{"formula": "cubic caesium lead triiodide", "case": "at 1 GPa", "xc": "GW (G0W0 from PBE)", "calculated band gap [eV]": 1.83}
{"formula": "Ti3NbO8", "sg": "P2/m", "case": "-3% biaxial strain in the (100) plane", "xc": "DFT (PBE)", "energy relative to the unstrained cell [meV/atom]": 17.09, "mean in-plane stress, positive in tension [GPa]": -8.600}
{"formula": "hexagonal AlBNP", "sg": "P6̄m2, hexagonal", "case": "under biaxial strain of +0.75% in the (0001) plane", "xc": "PBE+D3", "energy relative to the unstrained cell [meV/atom]": 2.866, "mean in-plane stress, positive in tension [GPa]": 4.095}
{"formula": "tetragonal lithium niobium selenide Li₂NbSe₂", "sg": "P4̄m2, tetragonal", "case": "ordered, space group P4̄m2, 100% unlike pairs", "xc": "rev-vdW-DF2", "volume [Å³/atom]": 21.2}
{"formula": "hcp elemental rhodium", "xc": "DFT (PBEsol)", "remark": "doubtful", "mean Fermi velocity [10⁵ m/s]": 3.863}
{"formula": "monoclinic ordered Ga₀.₇₅Al₀.₂₅P₀.₂₅As₀.₇₅", "sg": "Cm, monoclinic", "case": "under biaxial strain of +0.8% in the (010) plane", "xc": "PBEsol+D3", "hole mass (harmonic mean over directions) [m_e]": 0.150}
{"formula": "tetragonal intermetallic TaAl", "sg": "P4/mmm, tetragonal", "xc": "SevenNet-0 (machine-learned potential)", "volume [Å³/atom]": 16.7}
{"formula": "trigonal scandium gold chromium oxide ScAu₂CrO₄", "sg": "P3̄m1, trigonal", "xc": "MACE-MPA-0 (machine-learned potential)", "bulk modulus [GPa]": 129}
{"formula": "M'-yttrium orthotantalate", "xc": "DFT (PBE)", "calculated smallest direct gap [eV]": 4.336, "experiment": "YTaO4 (C2/c): optical gap = 5.0 eV (single crystal, absorption edge from Tauc plots of polarized transmittance)"}
{"formula": "Ru4Ge3Si", "sg": "R3", "case": "+2% biaxial strain in the (11-20) plane, other dimensions held", "xc": "hybrid DFT (HSE06)", "remark": "doubtful: the step to a band edge, which was taken from another method's bands, may not hold here", "calculated band gap [eV]": 0.56}
{"formula": "orthorhombic manganese nickel hydride MnNiH₄", "sg": "Cmmm, orthorhombic", "xc": "vdW-DF-C09", "net magnetic moment [μB/atom]": 0.55}
{"formula": "TiSiO4", "sg": "Cmmm", "case": "+3% uniaxial strain along [001]", "xc": "DFT (PBEsol)", "remark": "doubtful", "static dielectric constant": 101.8, "experiment": "Ti0.5Si0.5O2 (alloy): static permittivity = 23 (sol-gel film calcined at 600 C, 0.5 kHz to 13 MHz, approximate)"}
{"formula": "tetragonal strontium titanium trioxide", "case": "under biaxial strain of -1% in the (001) plane", "xc": "PBE0", "calculated smallest direct gap [eV]": 4.150, "experiment": "unstrained SrTiO3 (perovskite, I4/mcm): band gap = 3.26 eV (single crystal, 3 K, optical absorption)"}
{"formula": "AlN", "sg": "Fm-3m", "xc": "DFT-LDA", "bulk modulus [GPa]": 267, "experiment": "bulk modulus = 221 GPa (rocksalt)"}
{"formula": "Li2TlAl", "sg": "Fm-3m", "xc": "DFT (PBEsol)", "lowest optical phonon at the zone centre (negative if imaginary) [cm⁻¹]": 131.9}
{"formula": "PtNiGeSi", "sg": "Pmn21", "xc": "DFT (PBE)", "density of states within about 0.2 eV of the Fermi level [states/eV per atom]": 0.265}